Simulation summary

Within PBEsol, fully quasi-harmonic, tetragonal Be4B (tetraberyllium boride) (P4/nmm, no. 129) is found to have a PBEsol orientation-averaged coefficient of linear thermal expansion α at room temperature in the full quasiharmonic approximation of 10.0 ×10⁻⁶ K⁻¹.
Within PBEsol, fully quasi-harmonic, NiAs-type lanthanum monoiodide is found to have a PBEsol orientation-averaged coefficient of linear thermal expansion α at room temperature in the full quasiharmonic approximation of 16.7 ×10⁻⁶ K⁻¹.
Within GGA-PBEsol, tetragonal Yb2AlGe2 (P4/mbm, no. 127) is found to have a PBEsol orientation-averaged coefficient of linear thermal expansion α at room temperature in the full quasiharmonic approximation of 16.4 ×10⁻⁶ K⁻¹, a PBEsol thermal expansion mode cancellation ratio −α_neg/α_pos at room temperature of 0.0 % and a bulk modulus at 0 K times the square of the mean linear thermal expansion coefficient at room temperature (PBEsol) of 16.1 J/(m³ K²).
Within GGA-PBEsol, La6LuGa (Fm-3m) is found to have a PBEsol orientation-averaged coefficient of linear thermal expansion α at room temperature in the full quasiharmonic approximation of 16.6 ×10⁻⁶ K⁻¹ and a PBEsol thermal expansion mode cancellation ratio −α_neg/α_pos at room temperature of 1 %.
Within GGA-PBEsol, Pd5Ga3 (Cmmm) is found to have a PBEsol orientation-averaged coefficient of linear thermal expansion α at room temperature in the full quasiharmonic approximation of 15.8 ×10⁻⁶ K⁻¹ and a PBEsol thermal expansion mode cancellation ratio −α_neg/α_pos at room temperature of 0.0 %.
LaAcC4 (C2/m) was studied in PBEsol, fully quasi-harmonic, where its PBEsol orientation-averaged coefficient of linear thermal expansion α at room temperature in the full quasiharmonic approximation equals 10.2 ×10⁻⁶ K⁻¹.
monoclinic Tb2W2C3 (C2/m, no. 12) was studied in GGA-PBEsol, where its PBEsol orientation-averaged coefficient of linear thermal expansion α at room temperature in the full quasiharmonic approximation equals 5.5 ×10⁻⁶ K⁻¹, its PBEsol thermal expansion mode cancellation ratio −α_neg/α_pos at room temperature equals 0.0 % and its magnitude of the average linear CTE at room temperature from PBEsol equals 5.4 ×10⁻⁶ K⁻¹.
hexagonal Sr3Mg3CuHg2 (P-62m, no. 189) was studied in GGA-PBEsol, where its PBEsol orientation-averaged coefficient of linear thermal expansion α at room temperature in the full quasiharmonic approximation equals 25.7 ×10⁻⁶ K⁻¹, its fraction of the positive expansion contribution compensated by NTE modes (mode Grüneisen parameter γi < 0) at room temperature, calculated with PBEsol equals 0.0 % and its adiabatic dT/dP at room temperature (DFT-PBEsol) equals 13.3 K/GPa.
orthorhombic Ni2SnP (Pnma, no. 62) was studied in GGA-PBEsol, where its PBEsol orientation-averaged coefficient of linear thermal expansion α at room temperature in the full quasiharmonic approximation equals 10.7 ×10⁻⁶ K⁻¹ and its PBEsol thermal expansion mode cancellation ratio −α_neg/α_pos at room temperature equals 0.0 %.
Within PBEsol, fully quasi-harmonic, PaRe2 (I41/amd) is found to have a PBEsol orientation-averaged coefficient of linear thermal expansion α at room temperature in the full quasiharmonic approximation of 4.7 ×10⁻⁶ K⁻¹.
Within GGA-PBEsol, B1 lanthanum monotelluride is found to have a PBEsol orientation-averaged coefficient of linear thermal expansion α at room temperature in the full quasiharmonic approximation of 11.3 ×10⁻⁶ K⁻¹ and a fraction of the positive expansion contribution compensated by NTE modes (mode Grüneisen parameter γi < 0) at room temperature, calculated with PBEsol of 4 %. Measurements on it find a linear thermal expansion coefficient of 18 10⁻⁶/K (293 to 573 K, X-ray).
GaP (gallium phosphide) was studied in PBEsol, fully quasi-harmonic, where its PBEsol orientation-averaged coefficient of linear thermal expansion α at room temperature in the full quasiharmonic approximation equals 5.2 ×10⁻⁶ K⁻¹. In the lab, it shows a linear thermal expansion coefficient of 4.65 10⁻⁶/K (295 K).
hexagonal Ba3Mg3CuHg2 (P-62m, no. 189) was studied in GGA-PBEsol, where its PBEsol orientation-averaged coefficient of linear thermal expansion α at room temperature in the full quasiharmonic approximation equals 28.5 ×10⁻⁶ K⁻¹ and its fraction of the positive expansion contribution compensated by NTE modes (mode Grüneisen parameter γi < 0) at room temperature, calculated with PBEsol equals 1 %.
Zr2CN (P4/mmm) was studied in PBEsol, fully quasi-harmonic, where its PBEsol orientation-averaged coefficient of linear thermal expansion α at room temperature in the full quasiharmonic approximation equals 6.2 ×10⁻⁶ K⁻¹.
Within GGA-PBEsol, NiH (P63/mmc) is found to have a PBEsol orientation-averaged coefficient of linear thermal expansion α at room temperature in the full quasiharmonic approximation of 19.9 ×10⁻⁶ K⁻¹ and a PBEsol thermal expansion mode cancellation ratio −α_neg/α_pos at room temperature of 0.0 %.
LaRu4P12 (Im-3) was studied in GGA-PBEsol, where its PBEsol orientation-averaged coefficient of linear thermal expansion α at room temperature in the full quasiharmonic approximation equals 6.4 ×10⁻⁶ K⁻¹ and its PBEsol thermal expansion mode cancellation ratio −α_neg/α_pos at room temperature equals 0.0 %.